DFT results

Sb₂S₃ (space group R3̄m) by DFT-PBE → computed minimum direct band gap 0.206 eV [experimental value: Sb2S3 (Pnma): smallest direct gap 1.72 eV (single crystal, direct, optical absorption)]
MoTaAs₂Cl₂ (space group Cm), uniaxial strain ε = -1.2% along [001] by PBE+D3(BJ) → unit-cell parameter a 12.29 Å, unit cell dimension b 3.260 Å, lattice parameter c 5.662 Å, ρ 7.503 g/cm³, average nearest-neighbor distance ⟨dNN⟩ 2.468 Å, shortest Cl–X distance (X in the first shell) 2.429 Å
wurtzite GaP (space group P6₃mc) by PET-OMAD-S (machine-learned potential) → atomic volume 20.1 Å3/atom [experimental value: GaP (F-43m): volume 20.24 Å³/atom (diffraction)]
NbTaK₂O₆ (space group R3m) by DFT-PBE → ρ 5.634 g/cm³, average nearest-neighbor distance ⟨dNN⟩ 2.093 Å, unit-cell parameter a 5.710 Å, lattice parameter c 14.03 Å, average K-site bond length (6 nearest neighbors) 2.822 Å